First-principles data

Within r²SCAN, BC8 Si is found to have a volume-normalized absorption cross section of a small nanosphere in water (400–700 nm) of 2.5 μm²/μm³ and a volume-normalized absorption cross section of a small nanosphere in water (700–1350 nm) of 0.59 μm²/μm³.
Within r²SCAN+U, orthorhombic Cs1 Mn1 O4 P1 (Pna2_1) is found to have a dNN(P–O) of 1.53 Å, a dNN(Mn–O) of 2.01 Å and a dNN(Cs–O) of 3.03 Å.
Within r²SCAN, rhombohedral In1 Mo6 S8 (R-3) is found to have a product of resistivity and electron mean free path along the least favourable axis of 52.2 ×10⁻¹⁶ Ω m².
orthorhombic As2 Ni1 Rh3 (Ibam) was studied in r²SCAN, where its absolute value of eQV_zz/h at the arsenic nucleus equals 55.9 MHz and its highest NQR transition frequency for As equals 28.3 MHz.
Within r²SCAN, Ni3Pt12Al (P4/mmm) is found to have a Ni-projected spin moment magnitude from a calculation with spin-orbit coupling of 1.01 μB.
Within r²SCAN, Ti2VIr2CuAl2 (P-4m2) is found to have a zz component of the Ti electric-field-gradient tensor in its principal axis system of 0.13 ×10²¹ V/m², an EFG asymmetry parameter η at the Ti site of 0.44, an absolute value of eQV_zz/h at the titanium nucleus of 0.765 MHz, a highest NQR transition frequency for Ti of 0.161 MHz, a zz component of the V electric-field-gradient tensor in its principal axis system of -0.12 ×10²¹ V/m² and an EFG asymmetry parameter η at the V site of 0.00.
tetragonal Al2 Ga2 Sn1 (P4/mbm) was studied in r²SCAN, where its total DOS at the Fermi energy calculated with SOC equals 0.35 per eV per atom.
Within r²SCAN+U+rVV10, monoclinic Fe1 O6 Si2 (C2/c) is found to have an incompressibility of 49 GPa.
Within r²SCAN, monoclinic Ir1 Na1 O4 Rb3 (C2/c) is found to have an electron effective mass at 12° from the normal to the bc plane of 24 m0, an electron effective mass along b of 26 m0 and an electron mass 12° off the c-axis of 47 m0.
Within r²SCAN, trigonal As2 Mo1 Ti1 (P-3m1) is found to have an ε″ (interband, 3 eV) of 14 and an ε″ (interband, 5 eV) of 12.
Within r²SCAN+rVV10, triclinic C22H34Co2N2O20 (P-1) is found to have a stiffness coefficient c24 of -6.3 GPa, a stiffness coefficient c25 of 1.6 GPa, a stiffness coefficient c26 of 15.3 GPa, a stiffness coefficient c34 of -11.8 GPa, a stiffness coefficient c35 of 6.4 GPa and a stiffness coefficient c36 of -0.2 GPa.
Within r²SCAN+U+rVV10, MnInSnCl5 (C2/c) is found to have a cell volume per atom of 30.1 Å³ per atom.
cubic Cr2 Mn1 Se4 (Fd-3m) was studied in r²SCAN, where its incompressibility equals 75 GPa.
orthorhombic Ge2 Pr3 Ru2 (Pbcm) was studied in r²SCAN, where its Pr-5d N(EF) per eV per Pr atom equals 0.32, its Ru-4d N(EF) per eV per Ru atom equals 0.41, its Ge-4s N(EF) per eV per Ge atom equals 0.016 and its Ge-4p N(EF) per eV per Ge atom equals 0.23.
Within r²SCAN, tetragonal Mn1 Si1 Ta4 (P4/mcc) is found to have a cell volume per atom of 16.2 Å³ per atom.
Within r²SCAN+rVV10, orthorhombic La1 Sc1 Te3 (Pnma) is found to have a number of 5d electrons per lanthanum atom in filled states of 1.9, a number of 4f electrons per lanthanum atom in filled states of 0.2, a La 4f-band center vs. VBM (occupied states) of -1.65 eV, a number of 3d electrons per scandium atom in filled states of 1.7, a Sc 3d-band center vs. VBM (occupied states) of -2.48 eV and a number of 5s electrons per tellurium atom in filled states of 1.7.
Within r²SCAN, tetragonal Nb1 Pd2 Zn3 (P4/mmm) is found to have an ε″ (interband, 0.5 eV) of 46, an ε″ (interband, 0.75 eV) of 41, an ε″ (interband, 1 eV) of 47, an ε″ (interband, 1.25 eV) of 38, an ε″ (interband, 1.5 eV) of 27 and an ε″ (interband, 2 eV) of 17.
orthorhombic Ru3 Ta1 (Imm2) was studied in r²SCAN, where its DOS(EF) equals 0.60 per eV per atom.
Within r²SCAN, NiAuSn (Pnma) is found to have a plasma frequency ωp of 4.84 eV, an RMS Fermi velocity of 6.01 ×10⁵ m/s, a ρ0 × λ of 13.3 ×10⁻¹⁶ Ω m², a ħω_p,min of 4.07 eV, a highest plasma frequency ωp in any direction of 5.62 eV and a product of resistivity and electron mean free path along the most favourable axis of 9.91 ×10⁻¹⁶ Ω m².
Within HSE06, cubic Ge1 Ir1 Ta1 (F-43m) is found to have a calculated direct band gap of 2.48 eV, a bandgap calculated with spin–orbit coupling (SOC) of 1.58 eV and a calculated min. direct gap (incl. SOC) of 2.53 eV. Experiment gives it a band gap of 1.64 eV (cubic half-Heusler (LiAlSi-type), ceramic, 300 K, UV-vis diffuse reflectance).
Nb3SnB2 (P63/mmc) was studied in r²SCAN, where its spectral reflectance R(λ) at 450 nm equals 46 %, its spectral reflectance R(λ) at 550 nm equals 50 %, its spectral reflectance R(λ) at 633 nm equals 50 % and its spectral reflectance R(λ) at 650 nm equals 50 %.
monoclinic Ca2 O6 V1 Zr1 (C2/m) was studied in r²SCAN+U, where its zz component of the Ca electric-field-gradient tensor in its principal axis system equals -2.08 ×10²¹ V/m², its EFG asymmetry parameter η at the Ca site equals 0.33, its absolute value of eQV_zz/h at the calcium nucleus equals 2.05 MHz, its highest NQR transition frequency for Ca equals 0.435 MHz, its zz component of the Zr electric-field-gradient tensor in its principal axis system equals 4.91 ×10²¹ V/m² and its EFG asymmetry parameter η at the Zr site equals 0.72.
monoclinic Ca3 Pd4 Si2 (C2/m) was studied in r²SCAN, where its ε″ (interband, 0.5 eV) equals 57, its ε″ (interband, 0.75 eV) equals 30, its ε″ (interband, 1 eV) equals 26, its ε″ (interband, 1.25 eV) equals 21, its ε″ (interband, 1.5 eV) equals 19 and its ε″ (interband, 2 eV) equals 8.6.
Within r²SCAN+U, Li4FeW3O12 (P2) is found to have a μ_0M_s of 0.21 T.